Computed values

crystal	space group	system	theory	remark	computed band gap [eV]	experiment
CaAu5Si2	Immm	-1% uniaxial strain along [010]	rMS-RPBEl	-	0.00	-
VHg	Pm-3m, No. 221	-	WC	not the ground state	0.00	-
Nb2MoSe4Te2	P-6m2, No. 187	-	HSE06	-	0.00	-
Co2CrGaO6	R3, No. 146	-	LDA	-	0.26	-
MnGe	P213	+3% uniaxial strain along [001]	HSE06	-	0.00	unstrained MnGe (P213): band gap 0 eV (a metal, no gap)
InYAl2N4	P3m1	+3% biaxial strain in the (0001) plane, other dimensions held	M06-2X	-	4.89	-
SrCaRh2O6	C2/m, No. 12	-	HSE06	-	0.00	-
MgC2	P4_2/mnm, No. 136	-	HSEsol	-	3.61	-
Nb3TeSe5	Cm	-	PBEsol+DMFT	-	0.00	-
CaCoNiSi2	Imma	-	LDA	-	0.00	-
Nb2ZrSeTe5	P3m1	-1.2% biaxial strain in the (0001) plane	HSE06+D3(BJ)	-	0.00	-
CO2	Pbcn, No. 60	-	HSE06+D3	-	8.35	-